Calculated properties

- CdHgZn2Se3Te in P1: Stillinger-Weber (force field) B0 60 GPa
- Ca3Al2Se6 in R3: PET-OMAD-S (machine-learned potential) formation energy from the elements -1.32 eV per atom
- CdZn4Se2Te3 in R3m, ε_[1-100] = -2%, uniaxial: DFT (PBEsol) strain energy 2.025 meV atom⁻¹, stress along the uniaxial loading direction (positive for tension) -1.205 GPa
- Cu2InGaSe2Te2 in C2: rev-vdW-DF2 calculated VBM–CBM gap 0.00 eV
- Zn2SnSiAs3P in P1: r2SCAN+SOC V/N 22.6 A^3/atom
- GeTi3C3Sn in Amm2: DFT (r2SCAN) (remark: without LO-TO splitting) highest phonon wavenumber at q = 0 (without LO–TO splitting) 611 cm⁻¹
- Mg2SnGeO6 in R3: DFT (r2SCAN) length of lattice vector a 5.115 Å, c lattice constant 13.85 Å, crystal density 5.333 g/cm3, mean nearest-neighbor separation 1.950 Å
- A15 Ta3Si in Pm-3n: DFT (r2SCAN) formation energy from the elements -0.30 eV per atom; vs measured: Ta3Si (P42/n): formation enthalpy = -36.9 kcal/mol (298 K)
- NbV2In in P4/mmm: hybrid DFT (HSE06) electronic DOS in a window of about ±0.4 eV centered on the Fermi energy 0.551 states/eV per atom, max. Γ phonon freq. (computed cell) 294.2 cm⁻¹, energy relative to the composition-weighted average of Nb3In and V3In in their P4/mmm forms 71.46 meV atom⁻¹
- Rb2ZrCl6 (rubidium hexachlorozirconate) in R-3, +3.6% (11-20) biaxial strain: rVV10 (remark: doubtful: the cell's symmetry or starting geometry may have kept it from a lower structure; without LO-TO splitting) highest phonon wavenumber at q = 0 (without LO–TO splitting) 315 cm⁻¹
- Hf4RuCo in I422: DFT (r2SCAN) formation energy from the elements -0.31 eV per atom
- fergusonite lanthanum orthoniobate in C2/c: DFT (r2SCAN) V/N 14.0 A^3/atom; vs measured: volume = 13.85 Å³/atom (diffraction)
- Pb2BiSbSe5 in Cm: DFT (PBEsol) (remark: without LO-TO splitting) highest phonon wavenumber at q = 0 (without LO–TO splitting) 170 cm⁻¹
- Ba2Sr2Ag in P4/mmm, on the lattice of Ba2Sr2Cu: hybrid DFT (HSE06) electronic DOS in a window of about ±0.2 eV centered on the Fermi energy 0.902 states/eV per atom
- Al4AsP3 in Amm2: DFT (PBEsol) electron band mass 0.30 m_0
- ZnCd3At8 in P-3m1: rVV10 formation energy from the elements -0.57 eV per atom